{"compound": "NiSe₂", "space_group": "P3̄m1", "method": "hybrid DFT (HSE06)", "electronic DOS in a window of about ±0.2 eV centered on the Fermi energy [states/eV per atom]": 0.353, "⟨vF⟩ [10⁵ m/s]": 4.942}
{"compound": "Na₂CaSiSe₄", "space_group": "I4̄2m", "method": "DFT (r2SCAN)", "ρ [g/cm3]": 3.709, "average nearest-neighbor distance [angstrom]": 2.548, "length of lattice vector a [angstrom]": 7.335, "unit-cell edge length c [angstrom]": 7.155, "average nearest-neighbor distance at the 4-coordinate Ca site [angstrom]": 2.926}
{"compound": "Ag₃In", "space_group": "P6̄m2", "observed": "Ag3In (Pm-3m): volume 17.79 Å³/atom (diffraction)", "method": "DFT (PBEsol)", "volume [Å³/atom]": 18}
{"compound": "Sn₈SSe₃Te₄", "space_group": "R3̄m", "method": "DFT (LDA)", "remark": "doubtful: it includes the strain energy of another functional's geometry", "formation energy from the elements [eV/atom]": -0.3}
{"compound": "AgHg₂BSe₂S₂", "space_group": "Pmn2₁", "method": "PBEsol+D3(BJ)", "remark": "doubtful: it includes the strain energy of another functional's geometry", "formation energy from the elements [eV/atom]": -0.2}
{"compound": "Ag₂MgI₄", "space_group": "P4̄2m", "method": "GFN1-xTB (tight binding)", "Debye temperature (elastic) [K]": 117.9}
{"compound": "Zr₂CrAu", "space_group": "Fm3̄m", "method": "BLYP+SOC", "electronic DOS in a window of about ±0.2 eV centered on the Fermi energy [states/eV per atom]": 0.991}
{"compound": "Nb₄Cu₃", "space_group": "P6/mmm", "method": "hybrid DFT (HSE06)", "volume [Å³/atom]": 15}
{"compound": "Zr₂Pd₂AlSb", "space_group": "I4̄2d", "method": "r²SCAN+rVV10", "theoretical E_gap [eV]": 0.7}
{"compound": "BaSrCoNiO6", "space_group": "F-43m", "method": "PBEsol+SOC", "electronic DOS in a window of about ±0.2 eV centered on the Fermi energy [states/eV per atom]": 0.774, "maximum atom-resolved spin moment [μ_B]": 1.767, "largest absolute orbital contribution to an atom's magnetic moment [μ_B]": 0.079}
{"compound": "hcp Cd", "space_group": "P63/mmc", "system": "-0.75% uniaxial strain along [11-20]", "observed": "unstrained Cd (P63/mmc): volume 21.59 Å³/atom (diffraction)", "method": "DFT (PBEsol)", "volume [Å³/atom]": 21}
{"compound": "ZnSiAs₂", "space_group": "R3m", "system": "pressure: 6 GPa", "method": "hybrid DFT (HSE06)", "remark": "without LO-TO splitting", "highest phonon wavenumber at q = 0 (without LO–TO splitting) [1/cm]": 485}
{"compound": "FeCo₂Rh", "space_group": "I4̄m2", "system": "pressure: 4 GPa", "method": "r²SCAN+rVV10", "volume [Å³/atom]": 12}
{"compound": "SrAg₅In", "space_group": "I4̄m2", "method": "DFT (PBEsol)", "c33 [GPa]": 143.1, "c44 [GPa]": 16.06, "polycrystalline Poisson's ratio ν (Hill average)": 0.363, "polycrystalline longitudinal sound velocity [km/s]": 3.546, "polycrystalline transverse sound velocity [km/s]": 1.646, "Debye temperature (elastic) [K]": 202.5}
{"compound": "NaAgPtBr₆", "space_group": "P312", "method": "hybrid DFT (HSE06)", "remark": "doubtful: two programs disagree under PBEsol", "ρ [g/cm3]": 4.844}
{"compound": "Nb2WMo", "space_group": "Pmmm", "method": "hybrid DFT (HSE06)", "electronic DOS in a window of about ±0.2 eV centered on the Fermi energy [states/eV per atom]": 0.548, "⟨vF⟩ [10⁵ m/s]": 8.275}